hexagonal Cu₂HfGa in P6₃/mmc, No. 194 was studied in DFT (PBEsol), where its shear modulus equals 68 GPa and its Young's modulus equals 177 GPa. Ba(N3)2 in P21/m was studied in r²SCAN+rVV10, where its bulk modulus equals 42 GPa. Experiment gives it a bulk modulus of 42 GPa. Within a photodiode's simulation (drift-diffusion, with HSE06's gap and AMSET on r²SCAN's bands), KAgO in I4/mmm is found to have a photodiode bandwidth of 0.74 GHz, a bandwidth-efficiency product of 0.74 GHz, a saturation current density of 38.1 A/cm² and a quantum efficiency at 355 nm of 99 %. Within Boltzmann equation in the hybrid HSE06, Ga3AlP4 in I-42m is found to have a share of the lattice thermal conductivity that is tunnelling between modes at 300 K by the Boltzmann equation in HSE06 of 0.19 %, a ratio of the best direction's lattice thermal conductivity to the worst's at 300 K by the Boltzmann equation in HSE06 of 1.01, a lattice thermal conductivity in its worst direction at 300 K by the Boltzmann equation in HSE06 of 58.31 W/(m K), a mean width of the phonons, as a share of their frequency, at 300 K by the Boltzmann equation in HSE06 of 0.58 % and a mean lattice thermal conductivity in HSE06 at 300 K of 58.47 W/(m K). Within DFT (r2SCAN), LaRhCd3 in P21/m is found to have a formation energy of -0.45 eV per atom. Within DFT (r2SCAN), rhombohedral Ho₆NpO₁₂ in R3̄, No. 148 is found to have a free path beyond which half of the heat is carried at 300 K by the Boltzmann equation in r2SCAN of 42.3 nm, a share of the heat-carrying phonons' scattering that is by four-phonon collisions at 300 K by the Boltzmann equation in r2SCAN of 13.3 % and a share of the lattice thermal conductivity in r2SCAN at 300 K that is left in grains of 50 nm of 56.2 %. brizziite (NaSbO₃) was studied in r²SCANh, where its volume equals 12.8 Å³ per atom. In experiments on it, the volume is 12.92 Å³/atom (diffraction). Within DFT (r2SCAN), monoclinic Nd₄Rh₂Hg₅ (101̄) in P2/m, No. 10 is found to have a surface energy of 0.80 J/m². Within DFT (r2SCAN), Zr3ZnO in Cmcm is found to have a plasma energy in r2SCAN of 3.47 eV, a resistivity at 300 K of a square wire 8 nm wide in r2SCAN of 34.0 μΩ cm, a phonon-limited resistivity at 77 K by Ziman's formula in r2SCAN of 8.40 μΩ cm, a Drude lifetime of the electrons at 300 K in r2SCAN of 7.3 fs, a rise of the phonon-limited resistivity with temperature at 300 K of 0.367 % per K and a ratio of the highest to the lowest resistivity by direction in r2SCAN of 5.59. Within DFT (r2SCAN), ullmannite-type BiIrS (temperature: 600, carriers: electrons, doping: 19) is found to have a mobility of electrons at 600 K by AMSET along the second-best axis of 45 cm²/(V s), a share of polar phonons in the pure crystal's scattering of electrons at 600 K of 87 %, a rate at which polar phonons scatter electrons in the pure crystal at 600 K of 42.8 per ps, a mobility with 10¹⁹ electrons per cm³ at 600 K by AMSET of 39 cm²/(V s), a conductivity with 10¹⁹ electrons per cm³ at 600 K by AMSET of 62 S/cm and a peak power factor with electrons at 600 K by AMSET along the best axis of 75.6 μW/(cm K²). Within DFT (r2SCAN), UAl in Cmcm is found to have a net magnetic moment of 0.00 μB per atom. CaWO4 in I41/a was studied in hybrid DFT (HSE06), where its net magnetic moment equals 0.00 μB per atom. trigonal SbS in P3̄m1, No. 164 was studied in rev-vdW-DF2, where its density equals 5.00 g/cm³, its energy above competing phases equals 51 meV/atom and its states at Fermi level equals 0.07 per eV per atom. Within hybrid DFT (HSE06), tetragonal AgMg₂InSe₄ in I4̄2m, No. 121 is found to have a calculated least direct gap of 2.21 eV. Within HSE06+D3, of the electrons alone, at long wavelengths, rhombohedral Zn₂TeSe in R3m, No. 160 is found to have a birefringence of 0.001 and a refractive index of 2.598. double perovskite Sr₂ZnMoO₆ in I4/m, No. 87 was studied in Boltzmann equation in r²SCAN, where its share of the lattice thermal conductivity that is tunnelling between modes at 300 K by the Boltzmann equation in r2SCAN equals 34.09 %, its ratio of the best direction's lattice thermal conductivity to the worst's at 300 K by the Boltzmann equation in r2SCAN equals 1.20, its lattice thermal conductivity in its worst direction at 300 K by the Boltzmann equation in r2SCAN equals 1.63 W/(m K), its mean width of the phonons, as a share of their frequency, at 300 K by the Boltzmann equation in r2SCAN equals 7.17 % and its mean lattice thermal conductivity in r2SCAN at 300 K equals 1.73 W/(m K).